GaHf3Rh6Zn2 (Immm), at 10 GPa; PET-OMAD-S (machine-learned potential); lowest optical phonon at the zone centre (negative if imaginary) 85.61 cm⁻¹
Cd3S2Te4Zn3 (Cm); r²SCAN+D3(BJ)-ATM; hole mass (harmonic mean over directions) 0.274 m_e
Au2FeLa3Ni (Cm); GGA-PBEsol (remark: not the ground state); density 9.435 g/cm³; mean distance to the nearest neighbour 2.705 Å; lattice constant a 11.08 Å; lattice constant b 3.963 Å; lattice constant c 8.047 Å; β of the conventional cell 112.9 °
AsCa2CdSb (Cmc2_1); SevenNet-0 (machine-learned potential); shear modulus (Hill average) 12.49 GPa; Young's modulus (Hill average) 33.49 GPa; Poisson's ratio (Hill average) 0.341; longitudinal speed of sound in a polycrystal 3.355 km/s; transverse speed of sound in a polycrystal 1.648 km/s; elastic Debye temperature 181.2 K
TaRh (P21/m); HSE; volume 16 Å³ per atom
GeHf (Pnma); HSE; calculated band gap 0.0 eV [observed: band gap = 0 eV (metallic, no gap)]
SSe3SnZn3 (P3m1); HSE; energy of formation -0.7 eV per atom
AgI6K2Y (R3); GGA-PBEsol (remark: without LO-TO splitting); top optical phonon 156 cm⁻¹
Bi3BrI2Sr6 (C2/m); BLYP; volume 44 Å³ per atom
AlFeLa2O6 (I4/m), -1.5% biaxial strain in the (001) plane; HISS (remark: not the ground state); calculated band gap 4.6 eV
CsK2AsO4 (I-42m); r²SCAN+D4 (remark: without LO-TO splitting); top optical phonon 792 cm⁻¹
Ta2Pb (I4/mmm); SOGGA; elastic constant C13 108.1 GPa; elastic constant C33 256.0 GPa; elastic constant C44 93.17 GPa; Poisson's ratio (Hill average) 0.284; longitudinal speed of sound in a polycrystal 4.106 km/s; transverse speed of sound in a polycrystal 2.254 km/s
Ac2INSe (C2/m); PET-MAD-S 1.6 (machine-learned potential); shear modulus (Hill average) 19.70 GPa; Young's modulus (Hill average) 50.52 GPa; Poisson's ratio (Hill average) 0.282; longitudinal speed of sound in a polycrystal 3.017 km/s; transverse speed of sound in a polycrystal 1.662 km/s; elastic Debye temperature 174.8 K
Hf2N4WZr (Pmm2); PET-MAD-S 1.6 (machine-learned potential); shear modulus (Hill average) 181.9 GPa; Young's modulus (Hill average) 439.4 GPa; Poisson's ratio (Hill average) 0.208; longitudinal speed of sound in a polycrystal 6.204 km/s; transverse speed of sound in a polycrystal 3.768 km/s; elastic Debye temperature 554.9 K
Ag3MnS4 (I-42m); GGA-PBEsol; lattice constant a 5.581 Å; lattice constant c 10.58 Å; density 5.108 g/cm³; mean distance to the nearest neighbour 2.252 Å; mean distance from Ag to its 4 nearest neighbours 2.472 Å
Ba4CuPt2Sb4Zn (Imm2), -3% uniaxial strain along [001]; GGA-PBEsol; density of states within about 0.4 eV of the Fermi level 0.292 states/eV per atom; energy relative to the unstrained cell 7.619 meV/atom; uniaxial stress, positive in tension -2.836 GPa
LaO6SbSn (P312); GGA-PBEsol; volume 14 Å³ per atom
F2O (I4_1/amd); r²SCAN+D3(BJ); density 1.814 g/cm³; lattice constant c 7.678 Å
HfS3SeZr (Pm), +2% uniaxial strain along [001], other dimensions held; DSH; calculated band gap 1.8 eV
Li2PSbZn2 (R3m); r²SCAN; mean electron mass 0.13 electron masses
zinc blende MgSe, -0.75% biaxial strain in the (110) plane; SCAN; volume 26 Å³ per atom
GaPrSe2 (Pm); MACE-MPA-0 (machine-learned potential); volume 25 Å³ per atom
Al2HfMgO6 (R3); GGA-PBEsol (remark: doubtful); hole mass (harmonic mean over directions) 1.093 m_e
Au2Ti (I4/mmm); HSE; volume 17 Å³ per atom [observed: volume = 16.74 Å³/atom (diffraction)]